Computed values

DFT (PBEsol) gives Hf2Si4WZr in Pmm2 a theoretical density of 9.264 g cm⁻³, a mean NN distance of 2.621 Å, an a-axis length of 3.674 Å, a lattice constant b of 7.478 Å, a c of 4.856 Å and a mean W-site bond distance (CN = 12) of 2.903 Å.
r2SCAN meta-GGA gives CsRbO in F-43m a lowest optical phonon frequency at Γ (imaginary shown as negative) of 100.2 cm-1.
r2SCAN meta-GGA gives famatinite Cu3S4Sb (+1.5% biaxial strain parallel to (001)) an a-axis length of 5.452 Å, a c of 10.53 Å, a theoretical density of 4.675 g cm⁻³, a mean NN distance of 2.316 Å, a smallest first-neighbour distance of sulfur of 2.295 Å and a longest center-to-vertex distance in the S coordination polyhedron of 2.447 Å. When unstrained Cu3S4Sb (I-42m) is measured, a = 5.38 Å (X-ray powder photographs). When unstrained Cu3S4Sb (famatinite, I-42m) is measured, the density is 4.635 g/cm³ (300 K).
GLLB-SC gives Ge2SbScTe5 in P3m1 (+2.4% biaxial strain parallel to (0001)) a directional harmonic mean hole mass ⟨1/m_h*⟩⁻¹ of 0.133 m_e.
EAM (force field) predicts that TiW in Cmme has a mean atomic volume of 16.7 Å3/atom.
rev-vdW-DF2 predicts that IPSi in P3m1 has a theoretical density of 4.289 g cm⁻³, a mean NN distance of 2.544 Å, an a-axis length of 3.611 Å, a c of 6.376 Å and a mean P-site bond distance (CN = 3) of 2.322 Å.
PET-OMat-S (machine-learned potential) predicts that NiPt in R-3m ([0001]–[11-20] shear strain: +3%) has a strain energy of 3.147 meV atom⁻¹ and a shear stress component of 2.497 GPa.
PET-OMat-S (machine-learned potential) gives fluorite-type O2Si an energy difference ΔE with respect to the Ima2 phase of 1256 meV atom⁻¹.
DFT (PBEsol) predicts that Th2AsN2 in I4/mmm (at 2 GPa) has a mean atomic volume of 19.6 Å3/atom.
DFT (PBEsol) gives FeMn in P4/mmm (remark: doubtful) a mean atomic volume of 10.1 Å3/atom.
DFT (PBE) predicts that NNbTa in P3m1 (uniaxial strain ∥ [0001]: +0.5%) has a density of states N(E) averaged over approximately E_F ± 0.2 eV of 0.406 states/eV per atom, an average electron speed at the Fermi level of 6.161 10⁵ m/s, a strain energy of 0.280 meV atom⁻¹ and a uniaxial stress σ (positive in tension) of 1.355 GPa.
DFT (PBE) gives AlCuTe2 in I-42d an electron effective mass of 0.10 m_e.